* Y4CoPd3Sb4 (P-43m), (210) surface: r²SCAN+rVV10 WF 3.74 eV
* Cu<sub>2</sub>ZnMnIn<sub>2</sub>O<sub>6</sub> (No. 6), element: Mn: PBEsol+U+V (U and V by linear response) largest atomic magnetic moment from PBEsol+U+V 4.02 Bohr magnetons
* SrTiO (strontium titanium oxide) (No. 72): r²SCAN crystallographic density D<sub>x</sub> 4.83 g/cm³, ΔE vs. competing phases 80 meV/atom, atomization energy per atom 5.03 eV atom⁻¹, DOS(E<sub>F</sub>) 0.34 per eV per atom
* (NO<sub>2</sub>)Cu<sub>2</sub>F<sub>5</sub> (No. 15), (11-1)-oriented surface: r²SCAN+rVV10 γ<sub>surf</sub> 0.38 J/m2
* V<sub>2</sub>O<sub>3</sub> (vanadium trioxide) (No. 33): r²SCAN+U calculated band gap 0.81 eV [expt.: V2O3 (C2/c): band gap = 0.6 eV (at an unstated temperature)]
* LaNb<sub>3</sub>Ga<sub>2</sub>B<sub>4</sub> (lanthanum niobium gallium boride) (No. 13): r²SCAN formation energy -0.78 eV atom⁻¹
* ScIn4N5 (P3m1): r²SCAN crystallographic density D<sub>x</sub> 6.47 g/cm³, ΔE vs. competing phases 76 meV/atom, atomization energy per atom 4.20 eV atom⁻¹, DOS(E<sub>F</sub>) 0.04 per eV per atom
* Sc<sub>2</sub>HfSi (scandium hafnium silicide) (No. 86): r²SCAN cell volume per atom 20.7 Å³ per atom